Lattice constant c, by material and method

### 2H-GaAs
| source | value | notes |
|---|---|---|
| PBE | 6.679 Å | calculated |
| r²SCAN | 6.587 Å | calculated |
| HSE06 | 6.599 Å | calculated |
| expt. | 6.564 Å | powder |

### delafossite CuCoO2
| source | value | notes |
|---|---|---|
| r²SCAN | 16.93 Å | calculated |
| PBEsol | 16.84 Å | calculated |
| expt. | 17.154 Å | diffraction |

### CaCuAs (P63/mmc)
| source | value | notes |
|---|---|---|
| r²SCAN | 7.95 Å | calculated |
| PBEsol | 7.846 Å | calculated |
| expt. | 7.872 Å | powder XRD |
| expt. | 7.868 Å | X-ray diffraction |

### Ti2Ga3 (P4/m)
| source | value | notes |
|---|---|---|
| PBEsol | 3.942 Å | calculated |
| r²SCAN | 3.978 Å | calculated |
| expt. | 4.01 Å | diffraction |

### K2NiF4-type Ca2SiO4
| source | value | notes |
|---|---|---|
| PBEsol | 11.61 Å | calculated |
| HSE06 | 11.65 Å | calculated |
| r²SCAN | 11.64 Å | calculated |
| expt. | 11.66 Å | powder |

### SmC3O6H3 (R3m)
| source | value | notes |
|---|---|---|
| PBEsol | 4.009 Å | calculated |
| expt. | 4.006 Å | 293 K, diffraction |

### BiTeI (P3m1)
| source | value | notes |
|---|---|---|
| r²SCAN | 7.27 Å | calculated |
| PBE | 7.58 Å | calculated |
| PBE0 | 7.419 Å | calculated |
| expt. | 6.84 Å | - |
| expt. | 6.83 Å | CdI2 type (C6) |
| expt. | 6.854 Å | hexagonal layered polar ambient-pressure phase, x-ray diffraction |

### K4ZnAs2 (R-3m)
| source | value | notes |
|---|---|---|
| PBEsol | 26.72 Å | calculated |
| r²SCAN | 26.86 Å | calculated |
| PBE | 27.14 Å | calculated |
| expt. | 26.866 Å | 293 K, diffraction structure refinement |

### zircon-type USiO4
| source | value | notes |
|---|---|---|
| PBEsol | 6.236 Å | calculated |
| expt. | 6.236 Å | coffinite |
| expt. | 6.32 Å | coffinite, zircon type, synthetic |
| expt. | 6.263 Å | coffinite (zircon type), hydrothermally grown, X-ray powder diffraction |
| expt. | 6.252 Å | coffinite, synthetic |

### Hf2InN (P63/mmc)
| source | value | notes |
|---|---|---|
| r²SCAN | 14.77 Å | calculated |
| expt. | 14.74 Å | Cr2AlC type |

### AgGaTe2 (I-42d)
| source | value | notes |
|---|---|---|
| LDA | 12.03 Å | calculated |
| r²SCAN | 12.14 Å | calculated |
| HSE06 | 12.14 Å | calculated |
| expt. | 11.96 Å | - |

### Na3YCl6 (R-3)
| source | value | notes |
|---|---|---|
| r²SCAN | 18.75 Å | calculated |
| PBEsol | 18.47 Å | calculated |
| expt. | 18.684 Å | diffraction structure refinement |